Calculated properties

r2SCAN predicts that Mg6Ir2Ag (space group P-3m1) has a formation energy of -0.28 eV/atom.
HSE06+D3 predicts that Zr substituting for Sn (6-fold site) in Sn3O4 (space group P21/c) (8.33% Zr) has a theoretical widest gap near the Fermi level of 2.600 eV and a theoretical gap between filled and empty levels of 2.600 eV. When Sn3O4 (P21/c) is measured, the band gap is 2.61 eV (nanostructure, diffuse reflectance).
r2SCAN gives a (112̄0)-oriented surface of HgP₂ (space group P6₃/mmc, No. 194) (slab thickness = 4.9 Å) an electron affinity of 3.72 eV.
HSE12 gives a 2D slab of Sr₂SeBr₂ (space group R3̄m, No. 166) (1-layer) an electron affinity of 2.81 eV.
AM05 gives Pt substituting for Cu in Mg2CuGaS4 (space group I-42m) (1 in 5) a net spin moment of the cell of 0.999 μB and a largest spin moment on one atom of 0.472 μB.
PBEsol gives a (110)-oriented surface of wurtzite-stannite Ag₂ZnGeS₄ (slab thickness = 10.2 Å) a surface energy of 0.23 J/m2.
PET-MAD-S 1.6 (machine-learned potential) predicts that Po substituting for S in a sheet of Re2SSeTe2 (1 in 6) has a substitution energy of 1.52 eV.
HSE06 predicts that K₃VO₈ (space group I4̄2m, No. 121) (remark: doubtful) has a theoretical widest gap near the Fermi level of 3.058 eV.
PET-MAD-S 1.6 (machine-learned potential) gives Nb₅W₄Al (space group P4/mmm, No. 123) a bulk modulus of 165 GPa.
r2SCAN gives a substitutional Ag impurity at the Mo site (AgMo) in TiTa₂Mo₆ (space group P3̄1m, No. 162) (substituted fraction x = 1/18) a density of states within about 0.4 eV of the Fermi level of 0.718 states/eV per atom.
HSE06 gives a neutral Li vacancy defect (Va_Li) (next to 4 Li, 4 N and 2 V) in lithium nitridovanadate (space group P4₂/nmc, No. 137) (calculated in a cell of 48 atoms) (remark: doubtful: a missing or small moment may come from starting with too little spin, or none) a theoretical widest gap near the Fermi level of 3.502 eV and a theoretical gap between filled and empty levels of 0.000 eV.
BEEF-vdW predicts that a film with its surfaces parallel to the (100) planes of ZrCoPt₂ (thickness ≈ 8 Å, indexed as {110} in the underlying tetragonal cell) has a magnetic moment of 0.29 μB/atom.